According to PBE+U, Li3V2SbO6 [C2/m] has a magnetic moment per atom of 0.00 μB/atom.
At the DFT (PBEsol) level, Mn2MoRu4Zr [No. 166] ((0001) in-plane biaxial strain of +0.75%) shows a magnetic moment per atom of 1.00 μB/atom.
At the RPBE level, RhCo4Ag [P-6] (+3% biaxial strain in the (10-10) plane) shows a magnetic moment per atom of 1.35 μB/atom.
According to DFT-LDA, Ni3Pt [No. 10] has a magnetic moment per atom of 0.49 μB/atom. In experiments on Ni0.75Pt0.25 (alloy), the saturation moment per atom is 0.44 μB.
At the PBE+U level, AlCoF6Li [No. 163] shows a magnetic moment per atom of 0.00 μB/atom.
According to r2SCAN meta-GGA, Mg2NiO8V2 [No. 64] has a magnetic moment per atom of 0.15 μB/atom.
At the DFT-LDA level, Al3O6Ti [No. 146] ((0001) in-plane biaxial strain of +2.25%) shows a magnetic moment per atom of 0.10 μB/atom.
At the r2SCAN meta-GGA level, CoPd [No. 166] (at a pressure of 6 GPa) shows a magnetic moment per atom of 1.10 μB/atom. When CoPd (alloy, Fm-3m) at ambient pressure is measured, the saturation moment per atom is 1.165 μB (magnetic induction).
According to PBE+D3(BJ), O4VW [No. 187] has a magnetic moment per atom of 0.10 μB/atom.
According to RPBE, FeMnPb2Y2 [No. 115] has a magnetic moment per atom of 1.08 μB/atom.
According to HSE06 hybrid DFT, a sheet of MnCl2 (on the lattice of MgCl2) has a magnetic moment per atom of 1.67 μB/atom.
According to r2SCAN meta-GGA, Hf2O8TiV [No. 8] (ε_biax = +2% in the (100) plane, all other strains zero) has a magnetic moment per atom of 0.08 μB/atom.
According to DFT (PBE), HfO8TiV2 [No. 6] ((010) in-plane biaxial strain of +1.6%) has a magnetic moment per atom of 0.17 μB/atom.
According to revPBE, MnS4V [No. 65] has a magnetic moment per atom of 0.31 μB/atom.
At the DFT (PBEsol) level, L10 MnPd [P4/mmm] (remark: not the ground state) shows a magnetic moment per atom of 2.20 μB/atom.
At the PBE+U level, F12Mn3Rb2Zr [No. 166] shows a magnetic moment per atom of 0.28 μB/atom.